Computed values

At the HSE06+D3(BJ) level, NbSn₂PtTe₈ (niobium tin platinum telluride) (P2/m, monoclinic) shows a N(E) within ~0.4 eV of E_F of 0.413 states/eV per atom. At the GGA-PBEsol level, WC-type VN (P-6m2, hexagonal) shows a N(E) within ~0.4 eV of E_F of 0.234 states/eV per atom, an orientationally averaged unscreened plasma frequency of 1.760 eV, a free-carrier plasma energy in the ab plane of 1.806 eV, a Drude ħω_p (c-axis component) of 1.664 eV, an orientation-averaged ρλ product of 47.95 10⁻¹⁶ Ω m² and a basal-plane resistivity scaling figure of merit (ρ_0λ) of 44.82 10⁻¹⁶ Ω m². Measurements on VN (Fm-3m) find a plasma energy of 6.4 eV (film, 300 nm, spectroscopic ellipsometry).